DFT results

## wurtzite aluminium nitride, O substituting for N (O_N), charge state -1, off-center O, free-carrier scattering neglected, defect concentration 1×10²⁰ cm⁻³, directionally averaged
HSE06 (partly with r2SCAN force constants) + T-matrix and Boltzmann transport results
remark: the same calculation in r2SCAN missed its lab check on dopants that give free carriers; the defect's scattering is probably a little low
lattice thermal conductivity at 200 K: 142 W/(m K)
lattice thermal conductivity at 400 K: 96.3 W/(m K)
lattice thermal conductivity at 600 K: 72.5 W/(m K)

## B3 aluminium antimonide, In substituting for Al (In_Al), neutral charge state, defect density 1×10²⁰ cm⁻³
PBEsol (partly with r2SCAN force constants) + T-matrix and Boltzmann transport results
remark: the same calculation in r2SCAN missed its lab check
lattice thermal conductivity at 200 K: 34.1 W/(m K)
lattice thermal conductivity at 400 K: 18.2 W/(m K)
lattice thermal conductivity at 600 K: 12.2 W/(m K)

## bixbyite In2O3 in Ia-3, S on O's site, neutral, 1e20 defects/cm³
r2SCAN + T-matrix and Boltzmann transport results
remark: this method missed its lab check
lattice thermal conductivity at 200 K: 19.7 W/(m K)
lattice thermal conductivity at 400 K: 8.96 W/(m K)
lattice thermal conductivity at 600 K: 6.05 W/(m K)

## zinc-blende indium monophosphide, Bi substituting for In (Bi_In), neutral charge state, defect density 1×10²⁰ cm⁻³
HSE06 (partly with r2SCAN force constants) + T-matrix and Boltzmann transport results
remark: the same calculation in r2SCAN missed its lab check; from a small supercell, whose images affect the defect strongly
lattice thermal conductivity at 200 K: 28.9 W/(m K)
lattice thermal conductivity at 400 K: 17.2 W/(m K)
lattice thermal conductivity at 600 K: 12.1 W/(m K)

## wurtzite GaN in P63mc, averaged over directions
HSE06 (partly with r2SCAN force constants) + Boltzmann transport (3- and 4-phonon and isotope scattering) results
remark: only informally compared with measurements
lattice thermal conductivity at 200 K: 401 W/(m K)
lattice thermal conductivity at 300 K: 239 W/(m K)
lattice thermal conductivity at 400 K: 169 W/(m K)
lattice thermal conductivity at 600 K: 105 W/(m K)
experimental value: thermal conductivity 2 W/(cm K), or 200 W/(m K) (wurtzite)

## β-trisilicon tetranitride, silicon vacancies, defect charge -4, conc. 1E20 cm-3, w/o free-carrier scattering, directional avg.
PBEsol (partly with r2SCAN force constants) + T-matrix and Boltzmann transport results
remark: the same calculation in r2SCAN missed its lab check on dopants that give free carriers; the defect's scattering is probably a little low; this method makes the pure crystal's conductivity far too high; a lower structure may have been missed; this charge state may not be the stable one
lattice thermal conductivity at 200 K: 91.0 W/(m K)
lattice thermal conductivity at 400 K: 52.0 W/(m K)
lattice thermal conductivity at 600 K: 38.1 W/(m K)

## C in Fd-3m, Sb on C's site, neutral, 1 unpaired electron, 1e20 defects/cm³
r2SCAN + T-matrix and Boltzmann transport results
remark: this method missed its lab check; leaves out scattering by the defect's spin or reorientation; rough, as its electronic state depends on the k-points; the force constants are rough; sensitive to a small gap between the defect's levels
lattice thermal conductivity at 200 K: 553 W/(m K)
lattice thermal conductivity at 400 K: 373 W/(m K)
lattice thermal conductivity at 600 K: 346 W/(m K)

## α-gallium sesquioxide in R-3c, rhombohedral, B substituting for Ga (B_Ga), 1 x 10^20 uncharged defects per cm³, boron relaxed away from the ideal site, mean over crystal directions
PBEsol (partly with r2SCAN force constants) + T-matrix and Boltzmann transport results
remark: the same calculation in r2SCAN missed its lab check; the change in the bonds probably reaches beyond the atoms calculated
lattice thermal conductivity at 200 K: 20.2 W/(m K)
lattice thermal conductivity at 400 K: 9.68 W/(m K)
lattice thermal conductivity at 600 K: 6.57 W/(m K)

## rock-salt magnesium monoxide, As substituting for Mg (As_Mg), charge +3, defect conc. 1E20 cm-3, w/o free-carrier scattering
HSE06 (partly with r2SCAN force constants) + T-matrix and Boltzmann transport results
remark: the same calculation in r2SCAN missed its lab check on dopants that give free carriers; the defect's scattering is probably a little low
lattice thermal conductivity at 200 K: 59.5 W/(m K)
lattice thermal conductivity at 400 K: 31.2 W/(m K)
lattice thermal conductivity at 600 K: 20.9 W/(m K)

## boron nitride in F-43m, cubic, As substituting for B (As_B), neutral charge state, defect density 1×10²⁰ cm⁻³
r2SCAN + T-matrix and Boltzmann transport results
remark: this method missed its lab check
lattice thermal conductivity at 200 K: 402 W/(m K)
lattice thermal conductivity at 400 K: 225 W/(m K)
lattice thermal conductivity at 600 K: 198 W/(m K)

## cubic indium monoarsenide in F-43m, cubic, Cl substituting for As (Cl_As), charge +2, defect conc. 1E20 cm-3, w/o free-carrier scattering
r2SCAN + T-matrix and Boltzmann transport results
remark: this method missed its lab check on dopants that give free carriers; the defect's scattering is probably a little low; the host's gap nearly or wholly closes in this functional
lattice thermal conductivity at 200 K: 14.8 W/(m K)
lattice thermal conductivity at 400 K: 8.69 W/(m K)
lattice thermal conductivity at 600 K: 6.14 W/(m K)

## cubic aluminium arsenide, H substituting for As (H_As), neutral, off-site H, vacancy–interstitial-like, defect concentration 1×10²⁰ cm⁻³
PBEsol (partly with r2SCAN force constants) + T-matrix and Boltzmann transport results
remark: the same calculation in r2SCAN missed its lab check
lattice thermal conductivity at 200 K: 28.8 W/(m K)
lattice thermal conductivity at 400 K: 17.9 W/(m K)
lattice thermal conductivity at 600 K: 13.3 W/(m K)

## 3C-carborundum in F-43m, cubic, Pt substituting for C (Pt_C), neutral charge state, defect density 1×10²⁰ cm⁻³
PBEsol (partly with r2SCAN force constants) + T-matrix and Boltzmann transport results
remark: the same calculation in r2SCAN missed its lab check; from a small supercell, whose images affect the defect strongly
lattice thermal conductivity at 200 K: 160 W/(m K)
lattice thermal conductivity at 400 K: 118 W/(m K)
lattice thermal conductivity at 600 K: 92.6 W/(m K)

## bromellite (beryllium monoxide), C substituting for Be (C_Be), defect charge +2, conc. 1E20 cm-3, w/o free-carrier scattering, directional avg.
r2SCAN + T-matrix and Boltzmann transport results
remark: this method missed its lab check on dopants that give free carriers; the defect's scattering is probably a little low
lattice thermal conductivity at 200 K: 316 W/(m K)
lattice thermal conductivity at 400 K: 131 W/(m K)
lattice thermal conductivity at 600 K: 90.5 W/(m K)

## IGZO in R3m, rhombohedral, As substituting for Zn (As_Zn), ordered approximant, 1e20 defects/cc, each with charge +3, excl. free-carrier scattering, directional avg.
PBEsol (partly with r2SCAN force constants) + T-matrix and Boltzmann transport results
remark: the same calculation in r2SCAN missed its lab check on dopants that give free carriers; the defect's scattering is probably a little low; the real, disordered material conducts heat much less well
lattice thermal conductivity at 200 K: 25.4 W/(m K)
lattice thermal conductivity at 400 K: 12.4 W/(m K)
lattice thermal conductivity at 600 K: 8.33 W/(m K)

## zinc-blende gallium(III) antimonide in F-43m, cubic, Zn substituting for Ga (Zn_Ga), charge -1, defect conc. 1E20 cm-3, w/o free-carrier scattering
PBEsol (partly with r2SCAN force constants) + T-matrix and Boltzmann transport results
remark: the same calculation in r2SCAN missed its lab check on dopants that give free carriers; the defect's scattering is probably a little low; the host's gap nearly or wholly closes in this functional
lattice thermal conductivity at 200 K: 43.3 W/(m K)
lattice thermal conductivity at 400 K: 19.3 W/(m K)
lattice thermal conductivity at 600 K: 11.5 W/(m K)

## diamond-cubic germanium
r2SCAN + Boltzmann transport (3- and 4-phonon and isotope scattering) results
remark: only informally compared with measurements
lattice thermal conductivity at 200 K: 94.9 W/(m K)
lattice thermal conductivity at 300 K: 60.4 W/(m K)
lattice thermal conductivity at 400 K: 44.1 W/(m K)
lattice thermal conductivity at 600 K: 28.0 W/(m K)
experimental value: thermal conductivity 0.59 W/(cm K), or 59 W/(m K) (diamond, 298 K)

## cubic gallium monoarsenide, Cu substituting for Ga (Cu_Ga), charge -2, defect conc. 1E20 cm-3, w/o free-carrier scattering
HSE06 (partly with r2SCAN force constants) + T-matrix and Boltzmann transport results
remark: the same calculation in r2SCAN missed its lab check on dopants that give free carriers; the defect's scattering is probably a little low; the change in the bonds probably reaches beyond the atoms calculated
lattice thermal conductivity at 200 K: 52.8 W/(m K)
lattice thermal conductivity at 400 K: 27.1 W/(m K)
lattice thermal conductivity at 600 K: 18.0 W/(m K)

## sapphire (aluminum(III) oxide), P substituting for O (P_O), q = +5, P relaxed off-site to a vacancy–interstitial-like geometry, no electron–phonon scattering, defect density 1e20 cm⁻³, isotropic average
HSE06 (partly with r2SCAN force constants) + T-matrix and Boltzmann transport results
remark: the same calculation in r2SCAN missed its lab check on dopants that give free carriers; the defect's scattering is probably a little low
lattice thermal conductivity at 200 K: 34.6 W/(m K)
lattice thermal conductivity at 400 K: 17.7 W/(m K)
lattice thermal conductivity at 600 K: 12.8 W/(m K)

## diamond cubic Si in Fd-3m, interstitial Al, charge +1, no free-carrier scattering, 1e20 defects/cm³
r2SCAN + T-matrix and Boltzmann transport results
remark: this method missed its lab check on dopants that give free carriers
lattice thermal conductivity at 200 K: 170 W/(m K)
lattice thermal conductivity at 400 K: 79.7 W/(m K)
lattice thermal conductivity at 600 K: 53.3 W/(m K)

## zinc-blende Ge0.5Si0.5, Ca substituting for Si (Ca_Si), ordered model, q = -2, Ca relaxed off-site, without phonon–carrier scattering, n_def = 1×10²⁰ cm⁻³
HSE06 (partly with r2SCAN force constants) + T-matrix and Boltzmann transport results
remark: the same calculation in r2SCAN missed its lab check on dopants that give free carriers; from a small supercell, whose images affect the defect strongly; the real, disordered material conducts heat much less well
lattice thermal conductivity at 200 K: 47.4 W/(m K)
lattice thermal conductivity at 400 K: 28.6 W/(m K)
lattice thermal conductivity at 600 K: 22.2 W/(m K)

## baddeleyite (zirconium(IV) oxide), isotropic average
r2SCAN + Boltzmann transport (3- and 4-phonon and isotope scattering) results
remark: not checked against measurements; the host's anharmonic force constants fit less well than usual
lattice thermal conductivity at 200 K: 17.5 W/(m K)
lattice thermal conductivity at 300 K: 10.8 W/(m K)
lattice thermal conductivity at 400 K: 7.96 W/(m K)
lattice thermal conductivity at 600 K: 5.43 W/(m K)
experimental value: thermal conductivity 7.1 W/(m K) (monoclinic, ceramic, 298 K)

## 3C-gallium monophosphide
HSE06 (partly with r2SCAN force constants) + Boltzmann transport (3- and 4-phonon and isotope scattering) results
remark: only informally compared with measurements
lattice thermal conductivity at 200 K: 191 W/(m K)
lattice thermal conductivity at 300 K: 114 W/(m K)
lattice thermal conductivity at 400 K: 78.9 W/(m K)
lattice thermal conductivity at 600 K: 47.0 W/(m K)
experimental value: thermal conductivity 110 W/(m K) (300 K)

## cubic BAs in F-43m
HSE06 (partly with r2SCAN force constants) + Boltzmann transport (3- and 4-phonon and isotope scattering) results
remark: only informally compared with measurements
lattice thermal conductivity at 200 K: 2820 W/(m K)
lattice thermal conductivity at 300 K: 1630 W/(m K)
lattice thermal conductivity at 400 K: 1020 W/(m K)
lattice thermal conductivity at 600 K: 510 W/(m K)
experimental value: thermal conductivity 1300 W/(m K) (zincblende, single crystal, 298 K, nearly defect-free)

## zinc-blende boron monophosphide, O interstitial defect (O_i), neutral charge state, defect density 1×10²⁰ cm⁻³
r2SCAN + T-matrix and Boltzmann transport results
remark: this method missed its lab check; rough, as an atom is too loosely held to be harmonic
lattice thermal conductivity at 200 K: 380 W/(m K)
lattice thermal conductivity at 400 K: 180 W/(m K)
lattice thermal conductivity at 600 K: 124 W/(m K)

## m-hafnium(IV) oxide, Li interstitial defect (Li_i), defect charge +1, conc. 1E20 cm-3, w/o free-carrier scattering, directional avg.
PBEsol (partly with r2SCAN force constants) + T-matrix and Boltzmann transport results
remark: the same calculation in r2SCAN missed its lab check on dopants that give free carriers; the defect's scattering is probably a little low; the host's anharmonic force constants fit less well than usual
lattice thermal conductivity at 200 K: 19.0 W/(m K)
lattice thermal conductivity at 400 K: 8.95 W/(m K)
lattice thermal conductivity at 600 K: 6.07 W/(m K)